First-principles data

Zr2CN in P4/mmm / DFT-PBEsol / D<sub>calc</sub>: 7.050 g/cm3 / mean nearest-neighbour distance: 2.304 Å / average nearest-neighbor distance around C (CN = 6): 2.307 Å / average nearest-neighbor distance around N (CN = 6): 2.307 Å
WRu<sub>2</sub>Pt in #225 / PET-MAD-S 1.6 (machine-learned potential) (remark: doubtful: the cell is unstable against strain in DFT) / stiffness matrix element C11: 226.9 GPa / stiffness matrix element C12: 327.7 GPa / stiffness matrix element C44: 143.9 GPa
anti-NiAs-type niobium(III) nitride, +2.4% (0001) biaxial strain / DFT-PBEsol / basal-plane ρ<sub>e</sub>-ph at 300 K: 17.18 micro-ohm cm / phonon resistivity ρ<sub>ph</sub> parallel to c at T = 300 K: 14.14 micro-ohm cm / electron-phonon coupling constant λ: 0.235 / conduction-electron mean free path at 300 K: 12.25 nm; vs measured: unstrained NbN (fcc, Fm-3m): resistivity = 78 μΩ cm; unstrained NbN (phase not stated): resistivity = 78 μΩ cm, electron–phonon coupling constant = 0.95 (femtosecond pump-probe reflectivity)
rocksalt scandium monosulphide, +2% (111) biaxial strain / DFT-PBEsol / in-plane ρλ product: 8.882 10⁻¹⁶ Ω m² / (ρλ)_c: 8.768 10⁻¹⁶ Ω m² / strain energy per atom: 6.705 meV per atom / avg. in-plane stress (+ = tension): 2.985 GPa
rock-salt NaBr in Fm-3m, +2% uniaxial strain along [001], other dimensions held / WC / strain energy per atom: 1.276 meV per atom / tension-positive uniaxial stress: 0.774 GPa
hexagonal close-packed elemental magnesium / DFT (r2SCAN) / near-Fermi-level density of states (DOS, window half-width ≈ 0.4 eV): 0.366 states/eV per atom
hcp Ag in P63/mmc, at 4.5 GPa / SCC-DFTB (tight binding) / mean atomic volume: 19 Å3/atom; vs measured: Ag (P63/mmc) at ambient pressure: volume = 17.81 Å³/atom (diffraction)
ZrNbCN in #156 / DFT-PBEsol / stiffness matrix element C13: 148.0 GPa / stiffness matrix element C33: 572.4 GPa / stiffness matrix element C44: 126.4 GPa / Drude ħω_p (rms average over x, y and z): 3.660 eV / free-carrier plasma energy in the ab plane: 3.045 eV / c-axis Drude plasma frequency: 4.652 eV
hexagonal tungsten monocarbide in #187 / DFT (r2SCAN) / mean atomic volume: 10 Å3/atom; vs measured: volume = 10.32 Å³/atom (diffraction)
Al4Sb3As in P-43m / DFT-PBEsol / empirical Vickers hardness estimate: 4.655 GPa / isotropic aggregate V<sub>P</sub>: 4.894 km/s / S-wave velocity of the polycrystalline material: 2.736 km/s / θ<sub>D</sub> from elastic constants: 300.0 K
NaS<sub>4</sub>I in #141 / LAK / ΔE<sub>f</sub>: -0.2 eV atom⁻¹
Zn4Se3S in P-43m / hybrid DFT (HSE06) / computed electronic band gap: 2.7 eV